Calculated properties

1. Ag$_{2}$Cu$_{2}$PCl (P4mm, tetragonal): DFT-r2SCAN (remark: doubtful: it relaxed to a cell whose proportions differ from the given one's by over 8%) volume 18.4 Å³ per atom
2. Pt2Pd2GeSi3 (Pm): rev-vdW-DF2 (remark: doubtful: it includes the strain energy of another functional's geometry) formation energy -0.51 eV per atom
3. In4Al2P3Sb3 (Cm): LAK calculated band gap 0.56 eV
4. VHfTaSe$_{6}$ (P3m1, trigonal), -1.5% biaxial strain parallel to (0001): PBE+D3(BJ) magnetic moment 0.11 μB per atom
5. Fe$_{3}$Ni$_{2}$ (Fmmm, orthorhombic): MACE-MPA-0 (machine-learned potential) formation energy 0.00 eV per atom
6. TaMo$_{3}$S$_{6}$Te$_{2}$ (P$\bar{6}$m2, hexagonal): PBE+D3(BJ) density of states within about 0.4 eV of the Fermi level 0.227 states/eV per atom
7. CaF2 (Pnma), -3% uniaxial strain along [010]: HSE06@PBE calculated band gap 10.09 eV; vs experimental value: unstrained CaF2 (Fm-3m): band gap = 12.1 eV
8. MgSnO$_{2}$ (P4mm, tetragonal), constrained to the CdSnO$_{2}$ lattice: rev-vdW-DF2 hole mass (harmonic mean over directions) 1.164 m_e
9. orthorhombic tridymite (SiO$_{2}$) (C222$_{1}$, orthorhombic), -0.75% biaxial strain parallel to (001): DFT-PBEsol volume 15.2 Å³ per atom; vs experimental value: unstrained SiO2 (C2221): volume = 15.08 Å³/atom (diffraction)
10. AuNiPdSn (P3m1, trigonal), -2% biaxial strain parallel to (11$\bar{2}$0): DFT-PBE energy relative to the unstrained cell 4.801 meV/atom, mean in-plane stress, positive in tension -2.064 GPa
11. Ta$_{2}$Nb$_{3}$N$_{5}$ (P$\bar{6}$m2, hexagonal), -2.4% biaxial strain parallel to (0001): DFT-PBEsol lattice constant a 2.860 Å, lattice constant c 14.46 Å, density 11.52 g/cm³, mean distance to the nearest neighbour 2.192 Å, shortest distance from Ta to its first shell of neighbours 2.190 Å, longest distance from Ta to its first shell of neighbours 2.198 Å
12. rock-salt ZrN: DFT-PBE volume 12.1 Å³ per atom; vs experimental value: volume = 11.99 Å³/atom (diffraction)